Formula; Symmetry; experiment; Method; Result
ZnPbCd2Se4; I-42m; -; PET-OMAD-S+D3(BJ) (machine-learned potential); "c44 8.54 GPa; maximum zone-centre vibrational frequency of the computational cell 216.1 1/cm; VRH Poisson's ratio 0.452; isotropic aggregate VP 3.002 km/s; polycrystalline transverse sound velocity 0.885 km/s; elastic-constant Debye temperature TD 99.15 K"
MnRu3Ga2; P-3m1; -; SevenNet-0 (machine-learned potential); "c44 40.03 GPa; VRH Poisson's ratio 0.388; isotropic aggregate VP 5.046 km/s; polycrystalline transverse sound velocity 2.160 km/s; elastic-constant Debye temperature TD 303.7 K"
Na2RbKSe2; P4mm; -; PET-OMat-S+D3(BJ) (machine-learned potential); "c44 10.45 GPa; VRH Poisson's ratio 0.264; isotropic aggregate VP 3.494 km/s; polycrystalline transverse sound velocity 1.978 km/s; elastic-constant Debye temperature TD 213.0 K"
CsIF6; R-3m; -; SevenNet-l3i5 (machine-learned potential); "c44 2.88 GPa; VRH Poisson's ratio 0.326; isotropic aggregate VP 2.428 km/s; polycrystalline transverse sound velocity 1.234 km/s; elastic-constant Debye temperature TD 150.8 K"
KNa2P; Fm-3m; -; PBEsol+D3(BJ); "c44 25.02 GPa; VRH Poisson's ratio 0.202; isotropic aggregate VP 4.973 km/s; polycrystalline transverse sound velocity 3.040 km/s; elastic-constant Debye temperature TD 360.2 K"
AuZr2As4; P-4m2; -; PET-OMat-S (machine-learned potential); "c44 41.25 GPa; VRH Poisson's ratio 0.324; isotropic aggregate VP 4.495 km/s; polycrystalline transverse sound velocity 2.292 km/s; elastic-constant Debye temperature TD 282.0 K"
Cu3RbO2; P-3m1; -; MACE-MPA-0 (machine-learned potential); "c44 3.66 GPa; VRH Poisson's ratio 0.362; isotropic aggregate VP 3.018 km/s; polycrystalline transverse sound velocity 1.405 km/s; elastic-constant Debye temperature TD 173.0 K"
In4Sr3O9; R32; -; PBEsol; "c44 22.64 GPa; maximum zone-centre vibrational frequency of the computational cell 630.1 1/cm; VRH Poisson's ratio 0.353; isotropic aggregate VP 5.356 km/s; polycrystalline transverse sound velocity 2.551 km/s; elastic-constant Debye temperature TD 349.7 K"
LuYPAsO8; I-4m2; -; PET-OMAD-S (machine-learned potential); "c44 54.92 GPa; VRH Poisson's ratio 0.308; isotropic aggregate VP 6.161 km/s; polycrystalline transverse sound velocity 3.248 km/s; elastic-constant Debye temperature TD 467.6 K"
KBiSTe; R3m; -; PET-OMat-S+D3(BJ) (machine-learned potential); "c44 23.00 GPa; VRH Poisson's ratio 0.265; isotropic aggregate VP 3.309 km/s; polycrystalline transverse sound velocity 1.872 km/s; elastic-constant Debye temperature TD 197.1 K"
HfZr4Ag; P4/mmm; -; PET-OMAD-S (machine-learned potential); "c44 50.34 GPa; VRH Poisson's ratio 0.393; isotropic aggregate VP 3.798 km/s; polycrystalline transverse sound velocity 1.598 km/s; elastic-constant Debye temperature TD 194.3 K"
Fr5HF4; I4/m; -; PET-MAD-S 1.6 (machine-learned potential); "c44 8.27 GPa; VRH Poisson's ratio 0.316; isotropic aggregate VP 2.322 km/s; polycrystalline transverse sound velocity 1.204 km/s; elastic-constant Debye temperature TD 128.8 K"
CaNi2LiZn2; P-3m1; -; MACE-MPA-0 (machine-learned potential); "c44 20.79 GPa; VRH Poisson's ratio 0.314; isotropic aggregate VP 4.089 km/s; polycrystalline transverse sound velocity 2.128 km/s; elastic-constant Debye temperature TD 277.2 K"
CdScLaMg; F-43m; -; HSE06; "c44 42.60 GPa; VRH Poisson's ratio 0.273; isotropic aggregate VP 4.132 km/s; polycrystalline transverse sound velocity 2.308 km/s; elastic-constant Debye temperature TD 255.4 K"
Sn5SSe4; I4/mmm; -; HSE06; "c44 18.44 GPa; VRH Poisson's ratio 0.257; isotropic aggregate VP 4.009 km/s; polycrystalline transverse sound velocity 2.293 km/s; elastic-constant Debye temperature TD 254.0 K"
NbTa3N2; P3m1; -; PET-OMat-S (machine-learned potential); "c44 71.70 GPa; VRH Poisson's ratio 0.352; isotropic aggregate VP 5.107 km/s; polycrystalline transverse sound velocity 2.438 km/s; elastic-constant Debye temperature TD 341.7 K"
Pb2Si; P3m1; -; PET-MAD-S 1.6 (machine-learned potential); "c44 13.62 GPa; VRH Poisson's ratio 0.332; isotropic aggregate VP 2.920 km/s; polycrystalline transverse sound velocity 1.464 km/s; elastic-constant Debye temperature TD 151.1 K"
AlGaN2; R3m; -; PET-OMAD-S (machine-learned potential); "c44 92.86 GPa; VRH Poisson's ratio 0.261; empirically estimated Vickers hardness 16.11 GPa; isotropic aggregate VP 8.349 km/s; polycrystalline transverse sound velocity 4.748 km/s; elastic-constant Debye temperature TD 707.9 K"
AlNiSc2; P4/mmm; -; MACE-MPA-0 (machine-learned potential); "c44 53.05 GPa; VRH Poisson's ratio 0.297; isotropic aggregate VP 5.468 km/s; polycrystalline transverse sound velocity 2.940 km/s; elastic-constant Debye temperature TD 375.2 K"
Zn4CdMg3Se8; P3m1; -; PET-OMAD-S (machine-learned potential); "c44 15.07 GPa; VRH Poisson's ratio 0.343; isotropic aggregate VP 4.140 km/s; polycrystalline transverse sound velocity 2.022 km/s; elastic-constant Debye temperature TD 233.0 K"
Bi4Cu2Mg2Ba3; P-3m1; -; PBEsol; "c44 26.82 GPa; VRH Poisson's ratio 0.242; isotropic aggregate VP 3.232 km/s; polycrystalline transverse sound velocity 1.886 km/s; elastic-constant Debye temperature TD 197.9 K"
RhRuBaP2; I-4m2; -; SevenNet-l3i5 (machine-learned potential); "c44 20.46 GPa; VRH Poisson's ratio 0.328; isotropic aggregate VP 4.369 km/s; polycrystalline transverse sound velocity 2.210 km/s; elastic-constant Debye temperature TD 270.1 K"
GaCu2Pt; P4/mmm; -; MACE-MPA-0 (machine-learned potential); "c44 70.99 GPa; VRH Poisson's ratio 0.353; isotropic aggregate VP 4.398 km/s; polycrystalline transverse sound velocity 2.096 km/s; elastic-constant Debye temperature TD 294.6 K"
SrNa2S2; P-3m1; -; PET-MAD-S 1.6 (machine-learned potential); "c44 27.45 GPa; VRH Poisson's ratio 0.244; isotropic aggregate VP 5.239 km/s; polycrystalline transverse sound velocity 3.050 km/s; elastic-constant Debye temperature TD 346.9 K"
ScSbSe; I4/mmm; -; SOGGA11; "c44 20.38 GPa; VRH Poisson's ratio 0.311; isotropic aggregate VP 4.501 km/s; polycrystalline transverse sound velocity 2.358 km/s; elastic-constant Debye temperature TD 275.0 K"
SnGeTiO6; P312; -; MACE-MPA-0+D3(BJ) (machine-learned potential); "c44 113.7 GPa; VRH Poisson's ratio 0.275; isotropic aggregate VP 7.541 km/s; polycrystalline transverse sound velocity 4.200 km/s; elastic-constant Debye temperature TD 632.9 K"
Hg3MgSeTe3; R3m; -; PBEsol; "c44 11.65 GPa; VRH Poisson's ratio 0.352; isotropic aggregate VP 2.934 km/s; polycrystalline transverse sound velocity 1.401 km/s; elastic-constant Debye temperature TD 147.1 K"
AlAgPtRu; F-43m; -; HSE06; "c44 86.06 GPa; VRH Poisson's ratio 0.358; isotropic aggregate VP 4.817 km/s; polycrystalline transverse sound velocity 2.268 km/s; elastic-constant Debye temperature TD 309.9 K"
Al4RhLaSi2; P4/mmm; Debye temperature = 414 K (tetragonal, isostructural to EuRhAl4Si2, single crystal, calorimetric, heat capacity); PET-OMat-S (machine-learned potential); "c44 62.49 GPa; VRH Poisson's ratio 0.284; isotropic aggregate VP 5.909 km/s; polycrystalline transverse sound velocity 3.243 km/s; elastic-constant Debye temperature TD 407.5 K"
Al4GaSb5; I-4; -; MACE-MPA-0 (machine-learned potential); "c44 33.57 GPa; VRH Poisson's ratio 0.293; empirically estimated Vickers hardness 3.833 GPa; isotropic aggregate VP 4.453 km/s; polycrystalline transverse sound velocity 2.410 km/s; elastic-constant Debye temperature TD 258.1 K"
TaLaCa2Se6; R-3; -; PET-OMat-S (machine-learned potential); "c44 31.19 GPa; VRH Poisson's ratio 0.281; isotropic aggregate VP 4.121 km/s; polycrystalline transverse sound velocity 2.276 km/s; elastic-constant Debye temperature TD 245.2 K"
InZnCoZr; F-43m; -; PBEsol; "c44 68.39 GPa; VRH Poisson's ratio 0.358; isotropic aggregate VP 4.772 km/s; polycrystalline transverse sound velocity 2.245 km/s; elastic-constant Debye temperature TD 299.6 K"